HSE06 gives PtTeO₄ (I-4) a calculated lowest direct bandgap of 1.862 eV.
vdW-DF2 predicts that Mo2Zn (P-3m1) has a cell volume per atom of 16.5 Å^3/atom.
PBEsol predicts that Fe₃Cd₂Si (R-3m) has a ΔEf of 0.02 eV per atom.
SevenNet-0+D3(BJ) (machine-learned potential) predicts that CuSrO₆I (P312) has a ΔEf of -1.17 eV per atom.
WC predicts that MgTiIrGa (F-43m) has an effective mass of electrons of 0.90 m0.
PBEsol predicts that PtHfSi (Pnma) has a bulk elastic modulus of 210 GPa.
HISS predicts that Sb2Al3P5 (I-4m2) (at 3 GPa) (remark: without LO-TO splitting) has a highest phonon wavenumber at q = 0 (without LO–TO splitting) of 493 cm⁻¹.
SOGGA predicts that CdNa₂Cl₂Br₂ (I4/mmm) has a wavenumber of the lowest-lying optical phonon at the Brillouin zone centre (negative if imaginary) of -74.50 cm⁻¹, an orientationally averaged electronic relative permittivity εr,∞ of 3.200, a directionally averaged long-wavelength refractive index of 1.789 and a birefringence (ne − no) of 0.009.
r2SCAN gives Zr₂CO (P4/mmm) (remark: doubtful: the cell and its end members may not have kept one structure) an alloy formation enthalpy from the Fm-3m parent compounds ZrC and ZrO of -143.8 meV/atom.
r2SCAN gives Al₂BaO₄ (Ama2) (biaxially strained by -1% in the (001) plane) a wavenumber of the lowest-lying optical phonon at the Brillouin zone centre (negative if imaginary) of 31.56 cm⁻¹, an orientationally averaged electronic relative permittivity εr,∞ of 2.875 and a directionally averaged long-wavelength refractive index of 1.696. When unstrained Al2BaO4 (P63) is measured, the refractive index is 1.683 (at 589 nm).
r2SCAN predicts that SrBa₂SiO₅ (I4/mcm) has a theoretical density of 5.398 g/cc, an average nearest-neighbor distance ⟨dNN⟩ of 2.100 Å, a unit-cell parameter a of 7.202 Å, a cell length c of 11.16 Å, a mean interatomic distance between barium and its 8 nearest neighbouring atoms of 2.781 Å and a mean interatomic distance between strontium and its 8 nearest neighbouring atoms of 2.935 Å.
HSE06 predicts that Cu₄PdAs (F-43m) has an electronic density of states near the Fermi level (within about 0.2 eV) of 0.362 states/eV per atom.
PET-OMat-S (machine-learned potential) gives GaSb-I (under 3 GPa) a cell volume per atom of 28.3 Å^3/atom.
r²SCAN+SOC predicts that CdSnSiO5 (C2/c) (-1.6% uniaxial strain along [001]) has a cell volume per atom of 12.0 Å^3/atom.
rVV10 predicts that I (P2/c) (biaxially strained by -2% in the (001) plane) has a unit-cell parameter a of 4.353 Å, a unit-cell edge length b of 4.621 Å, a cell length c of 9.114 Å, a theoretical density of 5.052 g/cc, an average nearest-neighbor distance ⟨dNN⟩ of 3.006 Å and a min. I–1NN distance of 3.006 Å. Experiment gives unstrained I (orthorhombic, Cmce) a density of 4.94 g/cm³ (293 K).
r2SCAN gives AgAuRhY (Pmmm) a cell volume per atom of 18.1 Å^3/atom.
r2SCAN predicts that Cu₄FeS₄ (I-42m) ([001] axis strained uniaxially by +3%) has an average transverse strain of -1.085 %.
HSE06 gives H₂CdO₂ (Cm) a calculated energy band gap of 3.44 eV. When H2CdO2 (P-3m1) is measured, the band gap is 4.45 eV (nanostructure, 40 nm, optical absorption).
PBEsol predicts that HgMoO4 (C2/c) has a ΔEf of -1.48 eV per atom.
r2SCAN gives BaIrNiCu (R3m) (+0.8% biaxial strain in the (0001) plane) (remark: without LO-TO splitting) a highest phonon wavenumber at q = 0 (without LO–TO splitting) of 230 cm⁻¹.
HSE06 predicts that MoTi (Fd-3m) has a calculated energy band gap of 0.00 eV.
PBEsol gives Pd₃Si (C2/m) a bulk elastic modulus of 185 GPa.
PET-OMat-S (machine-learned potential) gives Zn₄STe₃ (Cm) a ΔEf of -0.52 eV per atom.
vdW-DF3-opt2 predicts that ZrRb₂ClI₃Br₂ (Cm) ([001] axis strained uniaxially by +1%) has an energy relative to the unstrained structure of 0.231 meV/atom and an applied uniaxial stress (σ > 0 for tension) of 0.208 GPa.